First-principles data

Q: What does PBEsol give for neutral antisite niobium on the molybdenum sublattice in Mo2NbTiN4 [P-6m2, #187] (32-atom supercell)?
A: The density of states N(E) averaged over approximately EF ± 0.4 eV is 0.391 states/eV per atom.

Q: What does r2SCAN give for the (110) facet of Cu5Pd4 [I4/mmm, #139] (17.0 Å thick film)?
A: The density of states N(E) averaged over approximately EF ± 0.2 eV is 0.490 states/eV per atom.

Q: What does PBEsol give for a (11-20) thin film of Ni7Co2 (~8 Å thick ({211} of the parent cubic lattice), outermost Ni replaced by Al)?
A: The density of states N(E) averaged over approximately EF ± 0.2 eV is 1.231 states/eV per atom, the near-EF spin polarization is -58.27 % and the largest single-site spin moment (m_max) is 1.692 μB.

Q: What does PBEsol give for the (101) surface of LaAuO [P4/nmm] (14.1 Å film)?
A: The electron affinity χ is 3.62 eV.

Q: What does HSE06 give for Ni3CoFe12 [Pm-3m, #221]?
A: The density of states N(E) averaged over approximately EF ± 0.4 eV is 0.155 states/eV per atom, the near-EF spin polarization is 49.86 % and the largest single-site spin moment (m_max) is 3.199 μB.

Task: estimate the HSE06 result for the (001) facet of UNa4O5 [I4/m, #87] (6.9 Å thick film).
Answer: average nearest-neighbor distance ⟨dNN⟩ 2.144 angstrom, separation of the film's two opposite outermost atomic planes 4.751 angstrom and minimum atomic pair distance r_min 1.962 angstrom

Q: What does MACE-MPA-0 (machine-learned potential) give for Ni6MnTiSc4 [P-3m1, #164]?
A: The B0 is 116 GPa.

Q: What does BEEF-vdW give for cobalt replacing iron (14-fold site) in Al3Fe4B2 [P4/mmm, #123] (1/16 substitution)?
A: The density of states N(E) averaged over approximately EF ± 0.4 eV is 0.460 states/eV per atom.

Q: What does BEEF-vdW give for InLa3O3 [C2/m, #12] (remark: doubtful)?
A: The density of states N(E) averaged over approximately EF ± 0.4 eV is 0.315 states/eV per atom.

Task: estimate the PET-OMAD-S (machine-learned potential) result for Ta2TiHfSi2 [Fmm2, #42].
Answer: ΔE_mix vs. I4/mmm TiTaSi and I4/mmm HfTaSi 9.337 meV/atom

Task: estimate the HSE06 result for the (10-10) surface of PdNi5 [P-3m1] (8.8 Å film) (remark: doubtful: it includes the strain energy of another functional's geometry).
Answer: surface formation energy 1.69 J/m²

Task: estimate the HSE03 result for a neutral Cu vacancy (site 3 of 5) in NiCu7 [P2/m] (32-atom cell).
Answer: density of states N(E) averaged over approximately EF ± 0.4 eV 0.299 states/eV per atom

Task: estimate the vdW-DF2 result for the (010) facet of cobalt sulfarsenide (CoAsS) [Pmn2_1, #31] (18.1 Å thick film).
Answer: WF 4.63 eV

Task: estimate the HSE06 result for the (110) facet of Heusler Pd2MgSb (6.8 Å thick film) (remark: doubtful: it includes the strain energy of another functional's geometry).
Answer: surface formation energy 0.87 J/m²

Q: What does PBEsol give for the (110) surface of Ti4RuFe3 [P4/mmm] (10.4 Å film)?
A: The WF is 4.56 eV.

Task: estimate the rSCAN result for cesium hexafluoroscandate (Cs3ScF6) [Fm-3m, #225] (remark: doubtful: it includes the strain energy of another functional's geometry).
Answer: formation energy -3.53 eV atom⁻¹

Task: estimate the LDA result for a neutral vacancy on the palladium sublattice in PdZr2Sb3 [P-4m2, #115] (24-atom supercell, referenced to the pure elements) (remark: doubtful: it includes the strain energy of another functional's geometry).
Answer: formation enthalpy 1.27 eV

Q: What does PBEsol give for the (010) facet of Sn2Au2Sr [P2_1/m, #11] (6.9 Å thick film)?
A: The density of states N(E) averaged over approximately EF ± 0.2 eV is 0.555 states/eV per atom.

Q: What does BEEF-vdW give for a neutral vacancy on the yttrium sublattice (4-fold site) in IrRuY4 [C2/c, #15] (24-atom supercell)?
A: The density of states N(E) averaged over approximately EF ± 0.4 eV is 0.759 states/eV per atom.

Task: estimate the HISS result for the (110) facet of In4PdY5 [P4/mmm, #123] (5.0 Å thick film).
Answer: density of states N(E) averaged over approximately EF ± 0.2 eV 0.680 states/eV per atom

Q: What does HSE06 give for the (100) facet of In2Pd [I4/mcm, #140] (9.8 Å thick film)?
A: The WF is 3.91 eV.

Task: estimate the r2SCAN result for Co8Cu [I4/mmm].
Answer: unit-cell edge length a 7.433 angstrom and lattice constant c 3.545 angstrom

Task: estimate the HSE06 result for L12 GaFe3.
Answer: V/N 13.0 Å3/atom
In experiments on it, the volume is 12.45 Å³/atom (diffraction).

Task: estimate the SG4 result for SnHgCu2Te4 [Fmm2, #42].
Answer: theoretical electronic band gap 0.00 eV

Q: What does N12 give for a two-dimensional (2D) nanosheet of ScSiTe3 [P-31m, #162] (layer count 1) (remark: doubtful: it includes the strain energy of another functional's geometry)?
A: The formation energy is -0.62 eV atom⁻¹.

Task: estimate the HSE12s result for calcium replacing strontium in Al6Au3Sr2 [P31m, #157] (1/6 substitution).
Answer: density of states N(E) averaged over approximately EF ± 0.4 eV 0.344 states/eV per atom

Q: What does r2SCAN give for Al2Mo3W3 [R32, #155]?
A: The density of states N(E) averaged over approximately EF ± 0.2 eV is 0.426 states/eV per atom.

Q: What does HISS give for scheelite-type hafnium germanate?
A: The theoretical maximum bandgap in the neighbourhood of the Fermi energy is 7.370 eV and the theoretical E_LUMO − E_HOMO is 7.370 eV.

Q: What does PBEsol give for Ta substituting for Sc in Sc2RhGa8 [Cmmm] (1 in 6)?
A: The density of states N(E) averaged over approximately EF ± 0.4 eV is 0.335 states/eV per atom.

Task: estimate the PBEsol result for VInMgCl6 [P312, #149].
Answer: density of states N(E) averaged over approximately EF ± 0.4 eV 0.433 states/eV per atom, near-EF spin polarization 99.72 % and largest single-site spin moment (m_max) 1.814 μB

Task: estimate the HISS result for carbon replacing oxygen (site 3 of 4) in Nb7BaO9 [P4/mmm, #123] (with 11.1% carbon).
Answer: density of states N(E) averaged over approximately EF ± 0.4 eV 0.200 states/eV per atom

Q: What does r2SCAN give for the (010) facet of Zn5Au [P2_1/m, #11] (12.0 Å thick film)?
A: The surface formation energy is 1.05 J/m².